Calculations on HfVCoSi₂ [I-4m2] with r²SCAN (remark: doubtful: it relaxed to a cell whose proportions differ from the given one's by over 8%) yield a softest optical mode frequency at q = 0 (negative if unstable) of -68.36 cm⁻¹.
With GGA-PBEsol, we obtain for CaC4O4 [I41/amd] (+1.6% uniaxial strain along [100], other dimensions held) a conduction-band effective mass of 2.23 mₑ.
Calculations on Pd₁₂In₃Sn [P4/mmm] (on the lattice of Ag12In3Sn) with vdW-DF2 yield a N(E) within ~0.4 eV of EF of 0.840 states/eV per atom.
With MACE-MPA-0 (machine-learned potential), we obtain for MoTa2W5 [Pm] (remark: without LO-TO splitting) a highest optical phonon frequency at Γ of 220 cm⁻¹.
Experiment gives unstrained K4OBr2 (I4/mmm) a volume of 31.25 Å³/atom (diffraction). Calculations on K4OBr2 [I4/mmm] (+2% uniaxial strain along [110]) with r²SCAN yield a V/N of 31.5 Å³ per atom.
Calculations on N [C222₁] with PET-OMAD-S+D3(BJ) (machine-learned potential) (remark: doubtful: it relaxed to a cell whose proportions differ from the given one's by over 8%) yield a V/N of 23.0 Å³ per atom.
With PET-OMAD-S (machine-learned potential), we obtain for Na₃AsS₄ [I-42m] (remark: doubtful: it relaxed to a cell whose proportions differ from the given one's by over 8%) an elastic stiffness c44 of 10.53 GPa, a Poisson's ratio from the Hill-averaged bulk and shear moduli of 0.360, a longitudinal wave velocity of the polycrystalline aggregate of 3.886 km s⁻¹, an aggregate shear-wave velocity VS of 1.818 km s⁻¹ and a Debye characteristic temperature from elastic data of 204.1 K.
Calculations on Ba₂Pb₂Sb₂O [I4/mmm] with revTPSS yield a N(E) within ~0.2 eV of EF of 0.178 states/eV per atom.
With GGA-PBEsol, we obtain for Nb₃Al₂Mo₄ [P-3m1] a softest optical mode frequency at q = 0 (negative if unstable) of 102.0 cm⁻¹.
With DD-r2SCANH, we obtain for C₁₆H₆S₆ [C2/c] a calculated Eg^dir of 2.913 eV.
Calculations on Rb2Na3Br5 [C2/m] with B1WC yield a calculated energy band gap of 5.10 eV.
With MACE-MPA-0 (machine-learned potential), we obtain for ZrAu₆Al [P4/mmm] a modulus of rigidity (Hill average) of 14.08 GPa, an E_Hill of 40.73 GPa, an elastic stiffness c11 of 139.4 GPa, an elastic stiffness c12 of 117.8 GPa, an elastic stiffness c13 of 122.5 GPa and an elastic stiffness c33 of 145.9 GPa.
Calculations on FeRh₄AuGa₂ [P4/mmm] with PET-OMat-S (machine-learned potential) (remark: doubtful: it relaxed to a cell whose proportions differ from the given one's by over 8%; without LO-TO splitting) yield a highest optical phonon frequency at Γ of 238 cm⁻¹.
Calculations on MgCdHg₂Te₄ [I-4m2] with HSE yield a N(E) within ~0.2 eV of EF of 0.277 states/eV per atom.
With r²SCAN, we obtain for HgZn6S7 [R3m] a median optical excitation energy of 6.526 eV.
Calculations on La₅Ge₄ [C2/m] with HSE yield a N(E) within ~0.2 eV of EF of 0.481 states/eV per atom.